Computed values

Formula & Symmetry & Case & Theory & Cell volume per atom [Å3/atom] & expt. \\
\hline
In$_2$Ga$_3$As$_3$Sb$_2$ & R3m & - & PET-OMat-S (machine-learned potential) & 28.7 & - \\
LaNi$_2$P$_2$ & I4/mmm & at 5 GPa & SCAN & 14.7 & LaNi2P2 (I4/mmm) at ambient pressure: volume = 15.47 Å³/atom (diffraction) \\
Au$_3$Cu & Cmmm & - & r2SCAN+D3(BJ)-ATM+SOC & 16.0 & Au3Cu (Pm-3m): volume = 15.76 Å³/atom (diffraction) \\
InAlY2Br8 & No. 2 & - & LDA & 31.3 & - \\
Y2Ge2O7 & P21/m & - & MACE-MPA-0 (machine-learned potential) & 14.3 & Y2Ge2O7 (P41212): volume = 13.02 Å³/atom (diffraction) \\
W$_2$Al & I4/mcm & - & HSE06 & 15.1 & - \\
BaSr$_2$Pb$_3$Se$_4$S$_2$ & C2 & - & HSE06 & 30.2 & - \\
YAu$_2$Ge$_2$ & I4/mmm & at 9 GPa & HSE06 & 18.3 & - \\
NbAuAl$_2$ & P4/mmm & - & optB88-vdW & 16.4 & - \\
Ti$_3$MoRh$_2$ & P4/mmm & - & r2SCAN+rVV10 & 14.9 & - \\
Al$_2$SiSe & I$\bar{4}$2d & - & LDA & 22.8 & - \\
Cu$_3$Sn$_4$ & C2/m & - & HSE12 & 19.9 & - \\
RhSn$_2$ & Fm$\bar{3}$m & - & HSE06 & 21.0 & RhSn2 (I4/mcm): volume = 19.25 Å³/atom (diffraction) \\
zinc-blende AlAs & F-43m & - & PBEsol & 22.9 & volume = 22.67 Å³/atom (diffraction) \\
HgPb$_2$ZnTe$_4$ & C2/m & - & PBEsol & 28.8 & - \\
LaAl$_2$C$_2$ & P$\bar{3}$m1 & - & r²SCAN & 14.0 & - \\